In experiments on FeGaO3 (Pc2_1n, Pna21), the ordered moment is 3.9 μB (for Fe, Fe1 site). In experiments on FeGaO3 (orthorhombic Pc2_1n, Pna21), the saturation moment per atom is 0.09 μB (ceramic, 5 K, vibrating sample magnetometry). Within DFT-r2SCAN, LiNbO3-type FeGaO3 (R3c) is found to have a largest atomic moment of 3.79 μB, a magnetisation of 0.00 T and a lead of parallel spins over the best other order of -222 meV per magnetic atom.

MnTi4N5 (I4/m, no. 87) was studied in DFT-r2SCAN, where its largest atomic moment equals 3.54 μB, its magnetisation equals 0.00 T, its size of the spin polarisation at Fermi level equals 0.0 % and its lead of parallel spins over the best other order equals -35 meV per magnetic atom.

Ce3O3Br2 (P4/nmm, no. 129) was studied in r2SCAN+rVV10, where its volume equals 20.6 Å³ per atom.

Within r2SCAN+rVV10, Al5S2Cl (P3m1) is found to have a density of 2.28 g/cm³, an energy above competing phases of 388 meV/atom, a cohesive energy of 3.72 eV/atom and a states at Fermi level of 0.23 per eV per atom.

LiFe2F6 (P21, no. 4) was studied in r2SCAN+U, where its magnetic moment equals 0.00 μB per atom.

Within HSEsol, NaIn3Te4 (I422, no. 97) is found to have a magnetic moment of 0.00 μB per atom.

LiLaBi2 (P4/nmm, no. 129) was studied in DFT-r2SCAN, where its volume equals 28.8 Å³ per atom.

BeBCN3 (P21, no. 4) was studied in AFQMC on cohesion (against r2SCAN), where its correction by AFQMC to the cohesive energy equals -0.09 eV per atom.